Computed values

1. CoCu (space group #10): SevenNet-0 (machine-learned potential) bulk modulus 164 GPa
2. Mg2Hg2SeS3 (space group #42): DFT-PBEsol V/N 24.8 A^3/atom
3. ordered In0.5Al0.5P (space group #8), (010) slab, 10.0 Å thin film: DFT-PBEsol electron affinity χ 3.94 eV
4. ordered Ge0.2Si0.8C (space group #82), In on the Ge site (InGe), 1/4 substitution: rSCAN (remark: doubtful: it includes the strain energy of another functional's geometry) substitution energy 2.77 eV
5. BaAl4 (space group #139), neutral Ba vacancy (VBa), 45-site supercell, μ_Al at the Al-rich limit: DFT (LDA) (remark: doubtful: it includes the strain energy of another functional's geometry) energy of formation 2.11 eV
6. NbPS (space group #71), neutral native P interstitial (P_i), relative to the pure elements, supercell of 30 atoms: DFT-PBE energy of formation 3.47 eV
7. ordered SnSe0.5Te0.5 (space group #166), (11-20) slab, 8.7 Å thin film: HSEsol calculated minimum vertical band gap 0.983 eV
8. ZrWN2 (space group #187): PET-OMAD-S (machine-learned potential) formation energy per atom -0.94 eV/atom
9. 1T-tantalum disulfide, Bi on the Ta site (BiTa), with 11.1% bismuth: DFT-r2SCAN (remark: doubtful: the cells may differ in a second way, such as a distortion that only some of them made, so their differences needn't come from the stated change) electronic DOS in a window of about ±0.4 eV centered on the Fermi energy 0.298 states/eV per atom
10. In2AlAs2Sb (space group #156): DFT-PBEsol unit-cell edge length a 4.309 angstrom, cell parameter along the c axis 10.59 angstrom, density ρ 5.151 g/cm^3, average nearest-neighbor distance 2.584 angstrom, minimum nearest-neighbour distance 2.456 angstrom
11. Ga2AlAs2Sb (space group I-4m2), (100) surface, 4.2 Å film: PET-OMAD-S (machine-learned potential) surface energy γ 0.54 J m⁻²
12. HfS2 (hafnium disulfide), Sb on the S site (SbS) in a sheet, with 7.14% antimony: DFT-HSE06 calculated occupied-unoccupied gap 0.000 eV, maximum site-projected spin moment 0.297 Bohr magnetons
13. ordered HgS0.5Te0.5 (space group #115), neutral Hg antisite on the Te site (HgTe), biaxially strained by -0.5% in the (001) plane, supercell of 32 atoms, pure-element chemical potentials: SevenNet-0 (machine-learned potential) energy of formation 0.61 eV
14. wurtzite Si0.5Ge0.5, Sb on the Si site (SbSi), 1/18 substitution: DFT (LDA) unit-cell edge length a 3.913 angstrom, cell parameter along the c axis 6.409 angstrom, average distance from the dopant site to its 4 nearest neighbors 2.605 angstrom, atomic volume change ΔΩ/Ω0 1.603 %
15. CaC2 (calcium carbide) (space group #139), (001) slab, 15.8 Å thin film: DFT-HSE06 calculated band gap Eg 2.88 eV
16. Ba4HgCdSn2 (space group #166), (10-10) slab, 6.9 Å thin film: DFT-PBE average nearest-neighbor distance 3.451 angstrom, separation of the film's two opposite outermost atomic planes 4.791 angstrom, minimum nearest-neighbour distance 3.353 angstrom
17. WMoC2S2 (space group Cm), (010) surface, 5.6 Å film: DFT (LDA) E_vac − EF 5.52 eV
18. ordered CdSe0.2Te0.8 (space group #160): SevenNet-l3i5 (machine-learned potential) lowest optical phonon frequency at Γ (imaginary shown as negative) 20.23 cm⁻¹
19. Mg (space group Fm-3m), Au substituting for Mg, 1 in 27: rSCAN electronic DOS in a window of about ±0.4 eV centered on the Fermi energy 0.436 states/eV per atom
20. Bi2Sb6SeSTe10 (space group #6): PET-OMAD-S (machine-learned potential) (remark: doubtful: it includes the strain energy of another functional's geometry) formation energy per atom -0.18 eV/atom
21. Mg4ZnS5 (space group C2/m), (100) surface, 15.9 Å film: DFT-r2SCAN (remark: doubtful: it includes the strain energy of another functional's geometry) surface energy γ 1.24 J m⁻²
22. Ca2PdCd (space group Amm2), (010) surface, 8.3 Å film: revPBE (remark: doubtful: it includes the strain energy of another functional's geometry) surface energy γ 0.54 J m⁻²
23. Mg3Hg3Se5S (space group #8): PET-OMat-S (machine-learned potential) modulus of rigidity (Hill average) 15.05 GPa, VRH Young's modulus 40.53 GPa, maximum phonon frequency at Γ (simulation cell) 302.4 cm⁻¹, mixing energy relative to MgHgS2 and MgHgSe2 in the R3m structure 8.240 meV per atom
24. CdZnSiO4 (space group #74): PBE+D3 formation energy per atom -1.83 eV/atom
25. Nb3WC4 (space group #221), neutral Nb antisite on the W site (NbW), 32-atom simulation cell: DFT-PBEsol average outward displacement of the defect's nearest neighbors 0.020 angstrom, largest atomic shift in the host crystal 0.020 angstrom
26. B3 aluminum arsenide: DFT-PBEsol V/N 23.0 A^3/atom; vs experimental value: volume 22.67 Å³/atom (diffraction)
27. IrO2 (iridium oxide) (space group #136), (001) slab, 6.3 Å thin film: DFT-PBEsol surface energy γ 2.59 J m⁻²
28. Li4NH (space group I41/a), (001) surface, 12.3 Å film: DFT (LDA) ionization potential (IP) 2.64 eV
29. CoPtCu5 (space group #8), (010) slab, 5.2 Å thin film: r2SCAN+rVV10 net magnetic moment μ 0.29 Bohr magnetons per atom
30. MgCd2Te3 (space group #156), (11-20) slab, 9.3 Å thin film: HSE06@PBE electron affinity χ 3.59 eV
31. Mg2H2O3 (space group #164), 2D sheet, number of layers: 2: r2SCAN+D3(BJ) cleaving energy 0.61 J m⁻²
32. MgBeO2 (space group #156), (11-20) slab, 10.5 Å thin film: HSE06@PBE ionization potential (IP) 6.58 eV